Calculations on In₅AsSb₄ (R3m, No. 160) with GGA-PBEsol yield a formation energy of -0.08 eV/atom.

With MACE-MPA-0 (machine-learned potential), we obtain for Au3Ag4 (Immm) (+3.6% uniaxial strain along [010], other dimensions held) an energy relative to the unstrained cell of 8.009 meV/atom and a uniaxial stress, positive in tension of 3.772 GPa.

With PET-MAD-S 1.6+D3(BJ) (machine-learned potential), we obtain for BSF (Amm2, No. 38) a formation energy of -1.61 eV/atom.

With rVV10, we obtain for sulfur(IV) oxide (SO₂) (P2₁2₁2₁, No. 19) (at 8 gigapascals) a lowest optical phonon at the zone centre (negative if imaginary) of 92.39 cm⁻¹.

With HSE, we obtain for RbKO (F-43m, No. 216) a theoretical band gap of 2.88 eV.

Calculations on In₂AlGaN₃As (Cm, No. 8) with HSE yield a density of states within about 0.4 eV of the Fermi level of 0.091 states/eV per atom.

With r2SCAN+D3(BJ), we obtain for K₂SrSnS₄ (I-42m, No. 121) (remark: without LO-TO splitting) a highest zone-center phonon of 334 cm-1.

With GGA-PBEsol, we obtain for ScGaAu₂O₆ (P2/m, No. 10) (remark: doubtful) a static dielectric constant of 29.2.

Calculations on MgCu₂Sn (Fm-3m, No. 225) with GGA-PBEsol yield a lowest optical phonon at the zone centre (negative if imaginary) of 99.07 cm⁻¹.

Calculations on NbTi₃C₂Si₂ (Pmm2, No. 25) with GGA-PBEsol yield a density of states within about 0.2 eV of the Fermi level of 0.660 states/eV per atom.

With LDA, we obtain for Ti₃TaIr₂ (Cmmm, No. 65) a density of states within about 0.2 eV of the Fermi level of 0.557 states/eV per atom.

With GGA-PBEsol, we obtain for rocksalt gallium(II) telluride (+2.25% shear, axes [001] and [110]) (remark: without LO-TO splitting) a highest zone-center phonon of 92 cm-1. When unstrained GaTe (C2/m) is measured, the highest zone-centre phonon is 284 cm⁻¹ (Raman scattering).

With GGA-PBEsol, we obtain for BaAu₂B₂ (I4/mmm, No. 139) a volume of 19.1 Å³/atom.

With r²SCAN, we obtain for TiTaNbIr (F-43m) (-1.5% biaxial strain in the (001) plane) a density of 13.43 g/cm³, a mean distance to the nearest neighbour of 2.743 Å, a shortest distance from Nb to its first shell of neighbours of 2.743 Å, a longest distance from Nb to its first shell of neighbours of 2.743 Å and a strain normal to the (001) plane of 1.423 %.

With BLYP, we obtain for Ru3RhAl4 (Pmmm) a theoretical band gap of 0.00 eV.

With PBE0, we obtain for K₂RhO₂F (P-3m1, No. 164) a theoretical band gap of 4.05 eV.